Computed values

DFT (PBEsol) gives a 2D sheet of aluminium chloride (+2% in-plane biaxial strain) a calculated band-gap energy of 5.56 eV. HSE06@PBE predicts that ZrSiC2 (P3m1) (remark: doubtful: the step to a band edge, which was taken from another method's bands, may not hold here) has a calculated band-gap energy of 0.76 eV. revPBE gives Co<sub>2</sub>PtPdSi<sub>2</sub> (P-4m2) (+1.5% strain applied along the [001] axis) a calculated band-gap energy of 0.00 eV. DFT (PBE) predicts that Ga<sub>4</sub>Sb<sub>3</sub>Bi (Amm2) has a calculated band-gap energy of 0.00 eV. hybrid DFT (HSE06) predicts that rock-salt RbI (Fm-3m) has a calculated band-gap energy of 4.70 eV. In the lab, RbI (Fm-3m) shows a band gap of 6.1 eV (rocksalt). HSE06@PBE gives rutile SnO<sub>2</sub> (P4<sub>2</sub>/mnm) a calculated band-gap energy of 3.01 eV. Experimentally, it has a band gap of 3.6 eV (bulk). PBE0 predicts that ordered GeTe<sub>0.5</sub>Se<sub>0.5</sub> (R3m) (under biaxial strain of -1% in the (0001) plane) has a calculated band-gap energy of 0.95 eV. DFT (PBE) gives ordered AgIn<sub>0.5</sub>Ga<sub>0.5</sub>S<sub>2</sub> (I-4) (+5.4% shear deformation between [001] and [100]) a calculated band-gap energy of 0.60 eV. SCAN predicts that ordered Na<sub>0.5</sub>Li<sub>0.5</sub>Sn<sub>2</sub>As<sub>2</sub> (P2/m) (under biaxial strain of +1.6% in the (001) plane) has a calculated band-gap energy of 0.00 eV. DFT-LDA gives Pb2SnTiO6 (P4/mmm) a calculated band-gap energy of 2.03 eV. DFT (r2SCAN) gives C (Fd-3m) (-1% strain applied along the [110] axis) a calculated band-gap energy of 4.29 eV. Experiment gives unstrained C (diamond, Fd-3m) a band gap of 5.45 eV (298 K). AM05 gives Ga<sub>2</sub>AlN<sub>3</sub> (R3) a calculated band-gap energy of 2.54 eV. In experiments on Ga2AlN3 (alloy, P63mc), the band gap is 4.09 eV (film, photoluminescence peak). r²SCAN+D3(BJ) predicts that Ca<sub>5</sub>Ge<sub>3</sub>H (I4/mcm) has a calculated band-gap energy of 0.00 eV. rVV10 gives MnSbS<sub>3</sub> (R-3) (under biaxial strain of -1.6% in the (0001) plane) a calculated band-gap energy of 0.40 eV. PBE+D3(BJ) predicts that GaSb3STe2Se3 (Cm) has a calculated band-gap energy of 0.16 eV. rev-vdW-DF2 gives Sn2Ge3Se5 (C2/m) (+2% biaxial strain in the (001) plane) a calculated band-gap energy of 0.00 eV. When Sn0.40Ge0.60Se (Pnma) is measured, the band gap is 1.05 eV (nanostructure, diffuse reflectance). HSE06@PBE gives Tl<sub>2</sub>LaLuS<sub>4</sub> (C2/m) a calculated band-gap energy of 2.42 eV. PBE+D3(BJ) predicts that ordered Cd<sub>0.25</sub>Hg<sub>0.75</sub>Cl<sub>2</sub> (P-42m) has a calculated band-gap energy of 1.82 eV. DFT (PBEsol) gives PbSnPF (Amm2) (under 1 GPa) a calculated band-gap energy of 0.00 eV. HSE06@PBE predicts that ordered Ba<sub>0.5</sub>Ca<sub>0.5</sub>FCl (R-3m) has a calculated band-gap energy of 5.36 eV. DFT (PBEsol) predicts that BaCaNb2O6 (P4/mmm) has a calculated band-gap energy of 0.00 eV. GW (G₀W₀@PBE) predicts that 1T-SnSe2 (P-3m1) (+1.5% uniaxial strain along [11-20]) has a calculated band-gap energy of 0.57 eV. Measurements on unstrained SnSe2 (P-3m1) find a band gap of 1.03 eV. HSE06@PBE predicts that Na<sub>2</sub>CaOF<sub>2</sub> (P4/mmm) (+1% uniaxial deformation along [001], cell otherwise fixed) has a calculated band-gap energy of 3.78 eV. DFT (PBEsol) gives ordered IrGe<sub>0.4</sub>Si<sub>0.6</sub> (P4/mmm) (at the lattice parameters of Co<sub>5</sub>Ge<sub>2</sub>Si<sub>3</sub>) a calculated band-gap energy of 0.00 eV.